We ran SevenNet-l3i5+D3(BJ) (machine-learned potential) on ordered Mg0.8Zn0.2O (Immm, no. 71) and found that its energy of formation is -2.55 eV per atom.
We ran PBEsol on In4AlP2Sb3 (R3m) and found that its energy of formation is -0.10 eV per atom.
When HfZrTiSe6 (P3m1) is calculated with PET-OMat-S (machine-learned potential) (remark: doubtful: it includes the strain energy of another functional's geometry), the energy of formation is -1.23 eV per atom.
When ZrTiTa2Si2 (Amm2, no. 38) is calculated with SCAN (remark: doubtful: it includes the strain energy of another functional's geometry), the energy of formation is -0.23 eV per atom.
We ran PBE on TiO2 (P6_222, no. 180) and found that its energy of formation is -3.07 eV per atom. In experiments on TiO2 (phase not stated), the formation enthalpy is -939.7 kJ/mol (298.15 K).
We ran PBE on LaBi2 (Cmce) and found that its energy of formation is -0.73 eV per atom.
We ran MACE-MPA-0 (machine-learned potential) on Al4BiAs2Sb (R3m, no. 160) and found that its energy of formation is -0.21 eV per atom.
When TiIrCo2 (P4/mmm, no. 123) is calculated with PBEsol, the energy of formation is -0.45 eV per atom.
When Pt3S4 (Fd-3m) is calculated with PET-OMat-S (machine-learned potential), the energy of formation is -0.29 eV per atom.
When ordered GaTe0.5Se0.5 (P6_3mc, no. 186) is calculated with LDA, the energy of formation is -0.40 eV per atom.
We ran optB88-vdW on anatase IrO2 (I4_1/amd, no. 141) and found that its energy of formation is -0.82 eV per atom. Experiment gives IrO2 (P42/mnm) a formation enthalpy of -58 kcal/mol (298 K).
We ran PBEsol on Sr6SnGeO2 (Pmma, no. 51) (Pmma-ordered, unlike-pair fraction 33%) and found that its energy of formation is -1.53 eV per atom.
We ran PBE on IrNi3GeSi3 (Pm, no. 6) and found that its energy of formation is -0.48 eV per atom.
When MnNi2Si (Fm-3m, no. 225) is calculated with PET-OMat-S (machine-learned potential), the energy of formation is -0.38 eV per atom.
When PbAl2TiO6 (R32, no. 155) is calculated with SevenNet-l3i5 (machine-learned potential), the energy of formation is -2.35 eV per atom.
When SnSrHf2O6 (Amm2, no. 38) is calculated with SevenNet-0+D3(BJ) (machine-learned potential), the energy of formation is -3.06 eV per atom.
We ran optB88-vdW on Sc3InGa2N6 (P3m1) (remark: doubtful: it includes the strain energy of another functional's geometry) and found that its energy of formation is -1.28 eV per atom.
We ran optB88-vdW on FeCo2Ni (P4/mmm, no. 123) and found that its energy of formation is -0.03 eV per atom.
When SbCoS3 (P4mm, no. 99) is calculated with MACE-MPA-0 (machine-learned potential) (remark: doubtful: it includes the strain energy of another functional's geometry), the energy of formation is -0.08 eV per atom.
We ran PBE on ordered Ta1.5Nb1.5Ge (R32, no. 155) and found that its energy of formation is -0.20 eV per atom.
When Fe6Au13Al7 (R-3, no. 148) is calculated with PBE, the energy of formation is -0.12 eV per atom.
We ran WC on ordered Zr0.25Ti0.75Si (Pm, no. 6) (remark: doubtful: it includes the strain energy of another functional's geometry) and found that its energy of formation is -0.84 eV per atom.
When Mn2PCl (P3m1, no. 156) (ferromagnetic) is calculated with PBEsol, the energy of formation is -0.08 eV per atom.
We ran revPBE on MoTiN2 (P4/mmm) (remark: doubtful: it includes the strain energy of another functional's geometry) and found that its energy of formation is -0.72 eV per atom.
We ran r2SCAN on Ru3Co5Si8 (Cm, no. 8) (remark: doubtful: it includes the strain energy of another functional's geometry) and found that its energy of formation is -0.46 eV per atom.
We ran PBEsol on SrFe2As2 (I4/mmm) and found that its energy of formation is -0.60 eV per atom.
We ran PBE on K2S3 (Pnma, no. 62) (remark: doubtful: it includes the strain energy of another functional's geometry) and found that its energy of formation is -0.78 eV per atom. Experimentally, K2S3 (Cmc21) has a formation enthalpy of -467.3 kJ/mol (powder, 298.15 K, National Bureau of Standards selected value from evaluated thermochemical measurements).
When Pb2TeSeO6 (Pm, no. 6) is calculated with SevenNet-l3i5 (machine-learned potential), the energy of formation is -1.08 eV per atom.
We ran WC on Mn2P (P-62m) (remark: doubtful: it includes the strain energy of another functional's geometry) and found that its energy of formation is -0.54 eV per atom.
We ran LDA on InNaO (P4/mmm, no. 123) and found that its energy of formation is -1.09 eV per atom.
When Ba2ZrPbO6 (Fm-3m, no. 225) is calculated with revTPSS, the energy of formation is -2.56 eV per atom.
We ran PBE+rVV10L on FeCu4 (R-3m) (remark: doubtful: it includes the strain energy of another functional's geometry) and found that its energy of formation is 0.07 eV per atom.